revPBE predicts that Nb3HfN4 (space group C2/m, monoclinic) has a theoretical E_gap of 0.0 eV.

GW (G0W0 from PBE) gives 2H-tungsten diselenide (space group P63/mmc, hexagonal) ((0001) plane strained biaxially by +1%, remaining dimensions unchanged) (remark: doubtful) a theoretical E_gap of 1.2 eV. When unstrained WSe2 (2H, P63/mmc) is measured, the band gap is 1.2 eV.

PBE predicts that Pb2Pd (space group I4/mcm, tetragonal) ((001)-plane biaxial strain: +3%) has a theoretical E_gap of 0.0 eV. In experiments on unstrained Pb2Pd (C16, I4/mcm), the band gap is 0 eV (a metal, no gap).

RPBE gives TaSi2CGe2 (space group Cm, monoclinic) a theoretical E_gap of 0.0 eV.

rev-vdW-DF2 predicts that W3HfS8 (space group P-6m2) has a theoretical E_gap of 0.0 eV.

HSE06@PBE predicts that Zr2PbSrO6 (space group Pmm2, orthorhombic) has a theoretical E_gap of 4.7 eV.

PBEsol0 predicts that Zn2SSe (space group P63mc) has a theoretical E_gap of 3.0 eV.

optB86b-vdW predicts that ReAsF (space group P-6m2, hexagonal) (at 1.5 GPa) has a theoretical E_gap of 0.0 eV.

PBE+D3(BJ) predicts that Sb2Se2Te (space group R-3m, rhombohedral) ((0001)-plane biaxial strain: -1%) has a theoretical E_gap of 0.2 eV.

HSE06@PBE predicts that 2H-MoTe2 (space group P63/mmc) (+3.6% uniaxial strain along [1-100]) has a theoretical E_gap of 1.0 eV. When unstrained MoTe2 (P63/mmc) is measured, the band gap is 1.0 eV (single crystal, resistivity versus temperature).

revPBE gives InGaN2 (space group P3m1, trigonal) a theoretical E_gap of 0.2 eV. When In0.5Ga0.5N (alloy, wurtzite, P63mc) is measured, the band gap is 1.75 eV (film, 295 K, optical absorption).

PBE0@PBE gives GeSi2N4 (space group Cc) a theoretical E_gap of 5.7 eV.